HSE06 predicts that AgLaPt (space group P4/nmm) (on the lattice of MgLaPt) has a density of states within about 0.2 eV of the Fermi level of 0.380 states/eV per atom. r²SCAN gives FrCs3I4 (space group Cmmm) an electron effective mass of 0.35 electron masses. In the lab, VMoO5 (P4/n) shows an ordered moment of 0.41 μB (for V, 2 K, neutron powder diffraction). LDA predicts that VMoO5 (space group P4/n) has a density of states within about 0.4 eV of the Fermi level of 0.230 states/eV per atom, a spin polarisation near the Fermi level of 23.45 % and a largest spin moment on one atom of 0.629 μB. vdW-DF predicts that TaAgPtZn (space group I-4m2) (on the lattice of TaRhPtZn) has a calculated band gap of 0.00 eV. r²SCAN predicts that LaBiAl2O6 (space group Imm2) (+1.5% uniaxial strain along [100]) (remark: without LO-TO splitting) has a highest zone-center phonon of 757 cm⁻¹. PBEsol gives Al2RuCu (space group Fm-3m) a lowest optical phonon at the zone centre (negative if imaginary) of 155.7 cm⁻¹, an electron-phonon coupling constant λ of 0.348 and an electrons' mean free path at 300 K of 9.549 nm. When unstrained LiO (P63/mmc) is measured, the optical gap is 3.0 eV (powder, 295 K, UV/Vis diffuse reflectance). mBJ predicts that hexagonal LiO (space group P63/mmc) (-1% uniaxial strain along [11-20]) has a calculated band gap of 4.79 eV. r²SCAN predicts that Ti4Mg3 (space group P6/mmm) has a calculated band gap of 0.00 eV. M06-SX gives Au4TeSe (space group P4mm) a calculated band gap of 0.40 eV. PBEsol gives InB4N5 (space group Imm2) (remark: without LO-TO splitting) a highest zone-center phonon of 1114 cm⁻¹. HSE06 predicts that MgLu3O (space group Pm-3m) (+3% biaxial strain in the (111) plane) (remark: without LO-TO splitting) has a highest zone-center phonon of 310 cm⁻¹. r²SCAN predicts that ZrSi2C3 (space group Pmm2) has a volume of 12.2 Å³ per atom. HSE12 predicts that ZnPt2In (space group Pmm2) (+1% biaxial strain in the (010) plane) has a calculated band gap of 0.00 eV. MS-PBEl predicts that WSi5C6 (space group P3m1) has a volume of 10.9 Å³ per atom. PBEsol gives FePbF6 (space group Fm-3m) a magnetic moment of 0.50 μB per atom. SevenNet-0 (machine-learned potential) predicts that BeAl2SiN4 (space group I-42m) has a lowest optical phonon at the zone centre (negative if imaginary) of 344.8 cm⁻¹. LDA predicts that CsInCl2 (space group R-3m) has an elastic constant C33 of 23.89 GPa, an elastic constant C44 of 15.32 GPa, a Poisson's ratio (Hill average) of 0.352, a longitudinal speed of sound in a polycrystal of 2.930 km/s, a transverse speed of sound in a polycrystal of 1.399 km/s and an elastic Debye temperature of 144.9 K. BEEF-vdW predicts that Mg2CdZn2O5 (space group R-3m) (+0.75% uniaxial strain along [1-100]) has a volume of 10.8 Å³ per atom. MACE-MPA-0 (machine-learned potential) gives Rh2Ga2Ge (space group P-3m1) a bulk modulus of 142 GPa. PBEsol gives Y4NS3 (space group Cmmm) a calculated band gap of 0.00 eV. rVV10 predicts that AuGaTe2 (space group P1) has a volume of 30.5 Å³ per atom. vdW-DF2 gives TiPtPd2 (space group P4/mmm) (on the lattice of HfPtPd2) (remark: doubtful: the average over energy may be far from the value at the Fermi level itself, and can even change the other way) a density of states within about 0.2 eV of the Fermi level of 0.829 states/eV per atom and a mean Fermi velocity of 1.804 10⁵ m/s. r2SCAN+rVV10 predicts that AlB3P3As (space group Pm) has a calculated smallest direct gap of 0.764 eV. HSE03 gives HfMoSn2S8 (space group C2/m) (at 1 GPa) a density of states within about 0.4 eV of the Fermi level of 0.332 states/eV per atom. r2SCAN+D3(BJ) gives Zr2SSe2Te (space group Cm) (-1.5% uniaxial strain along [010], other dimensions held) a mean distance to the nearest neighbour of 2.653 Å, a shortest distance from Zr to its first shell of neighbours of 2.553 Å and a longest distance from Zr to its first shell of neighbours of 2.900 Å. Measurements on MgSe (zinc blende, F-43m) find a band gap of 4.05 eV (300 K). HSE06 predicts that wurtzite MgSe (space group P63mc) has a calculated band gap of 3.67 eV. PBEsol+D3(BJ) gives CaZn2SSe2 (space group I-4m2) a volume of 23.9 Å³ per atom. r²SCAN predicts that Li3EuBi2S6 (space group C2/m) has a lowest optical phonon at the zone centre (negative if imaginary) of -166.4 cm⁻¹. PET-MAD-S 1.6 (machine-learned potential) gives Ni2B (space group I4/mcm) (-2% biaxial strain in the (001) plane) an energy relative to the unstrained cell of 9.141 meV/atom and a mean in-plane stress, positive in tension of -8.833 GPa. r²SCAN predicts that PtCu2Ga (space group P4/mmm) (remark: doubtful: differences from other cells or methods may come from unequal k-meshes, smearings or other settings; without LO-TO splitting) has a highest zone-center phonon of 222 cm⁻¹. LDA gives LaFBrI (space group R3m) a hole mass (harmonic mean over directions) of 0.766 m_e. PBEsol predicts that BaHN (space group Pnma) (remark: doubtful) has a hole mass (harmonic mean over directions) of 0.748 m_e.